Simulation summary

ZrMnFe in Amm2, (011) surface by r2SCAN -> surface energy 2.1 J m⁻²
CsZnScS$_3$ in Cmcm by HSE06 -> κ$_L$ along a at 300 K (HSE06, BTE) 3.57 W m⁻¹ K⁻¹, bb component of the lattice thermal conductivity tensor at 300 K (BTE with HSE06 force constants) 0.82 W m⁻¹ K⁻¹, HSE06 lattice thermal conductivity κ$_{lat}$ in the c direction at 300 K from the phonon Boltzmann equation 2.25 W m⁻¹ K⁻¹, Λ at κ$_{cum}$/κ$_L$ = 0.5 (HSE06 phonon BTE, 300 K) 8.5 nm, Tr(κ$_L$)/3 of the isotope-pure crystal at 300 K from the phonon Boltzmann equation with HSE06 2.24 W m⁻¹ K⁻¹, relative contribution of four-phonon processes to the scattering of heat-carrying modes at 300 K, from the Boltzmann transport equation with HSE06 14.4 %
Ho$_3$GaO$_6$ in Cmc2$_1$ by r2SCAN -> atomic volume 13 Å^3/atom; vs measured: volume = 13.25 Å³/atom (diffraction)
Y3In5 in Cmcm by r2SCAN -> r2SCAN London penetration depth λ$_L$ in the clean limit, including any SOC correction 72 nm, ξ$_0$ (clean limit, r2SCAN + any SOC correction) 4275 nm, λ$_{ep}$⟨(ħω)²⟩ 60.1 meV², r2SCAN logarithmically averaged phonon energy ħω_log, with the spin-orbit coupling correction if any 10.4 meV
Hf$_3$C$_2$O in C2/m by r²SCAN, for the best-conducting or the mean polarisation (remark: above a zero of ε1 at 2.42 eV that is too damped to count) -> first plasmon energy E$_p$ (best-conducting or mean polarisation) 20.21 eV
Al$_4$TiO$_8$ in C2/m, element: O, site: O4 by BSE on r²SCAN -> Bethe-Salpeter exciton binding energy E$_b$ of the first O 1s absorption peak 1.6 eV, O K-edge linear dichroism 2.12 Mb
2H delafossite CuAlO$_2$ by a fit to the RPA's screening (on r²SCAN's bands) -> reciprocal screening length 1.40 Å⁻¹
double perovskite Ca$_3$WO$_6$, (10$\bar{2}$) surface by r2SCAN (remark: perhaps lowered by a distortion) -> surface energy 1.1 J m⁻²